Calculated properties

When the indium nitride InN is calculated with HSE, the volume is 15.4 Å³/atom. Measurements on it find a volume of 15.39 Å³/atom (diffraction).
We ran GGA-PBEsol on Th2(CN2)N2 [Cmce, No. 64] and found that its volume is 14.2 Å³/atom.
We ran r²SCAN on Zr5Pb3Ge [P63/mcm] and found that its volume is 22.2 Å³/atom.
We ran r²SCAN on intermetallic URh2Pd [P4/mmm, No. 123] and found that its volume is 16.4 Å³/atom.
We ran r²SCAN on the lithium nickel antimonide LiNiSb [R-3m, No. 166] and found that its volume is 18.5 Å³/atom.
We ran r2SCAN+rVV10 on the sodium cadmium tin oxide Na2CdSnO4 [Pmn21, No. 31] and found that its volume is 15.6 Å³/atom.
We ran r2SCAN+D4 on PSCl [Cm, No. 8] and found that its volume is 28.3 Å³/atom.
When K2Ta2WO9 [Cm] (no spin) is calculated with r²SCAN, the volume is 13.1 Å³/atom.
When K2PaSbO6 [Fm-3m, No. 225] is calculated with r2SCAN+rVV10, the volume is 14.3 Å³/atom.
We ran r²SCAN on intermetallic NaRa2Pt2 [R-3m, No. 166] and found that its volume is 38.8 Å³/atom.
We ran r2SCAN+D4 on LiOH·H2O [C2/m, No. 12] and found that its volume is 7.4 Å³/atom. Measurements on LiOH·H2O (C2/m) find a volume of 7.59 Å³/atom (diffraction).
We ran r²SCAN on InHI2 [Immm, No. 71] and found that its volume is 30.6 Å³/atom.
When ordered SrMg1.5Cd0.5 [R-3m, No. 166] is calculated with r²SCAN, the volume is 30.1 Å³/atom.
We ran r²SCAN on chalcopyrite CdSiAs2 [I-42d, No. 122] and found that its volume is 23.9 Å³/atom.
When the magnesium palladium tin antimonide Mg3Pd3SnSb2 [P3m1, No. 156] is calculated with GGA-PBEsol, the volume is 20.5 Å³/atom.
When intermetallic NaSrAu4 [F-43m, No. 216] is calculated with r²SCAN, the volume is 21.4 Å³/atom.
When CsBaBi [Pnma] is calculated with HSE, the volume is 50.9 Å³/atom.
When the barium iridium niobium oxide Ba2IrNbO6 [Fm-3m, No. 225] is calculated with r2SCAN+rVV10, the volume is 13.2 Å³/atom.
When K3Lu(BO3)2 [P-3m1, No. 164] is calculated with r²SCAN, the volume is 14.6 Å³/atom.
We ran GGA-PBEsol on the strontium nickel germanide Sr3NiGe5 [P-62m, No. 189] and found that its volume is 23.3 Å³/atom.
We ran r2SCAN+rVV10 on the calcium iridium nitride CaIrN [P4/mmm, No. 123] and found that its volume is 16.2 Å³/atom.
When Ti2WC2N [P63/mmc, No. 194] is calculated with r²SCAN, the volume is 9.9 Å³/atom.
When LaBi2O4Br [P4/mmm, No. 123] is calculated with r²SCAN, the volume is 18.6 Å³/atom.
When cubic perovskite PbHfO3 is calculated with r2SCAN+rVV10, the volume is 14.0 Å³/atom. When PbHfO3 (Pbam) is measured, the volume is 13.97 Å³/atom (diffraction).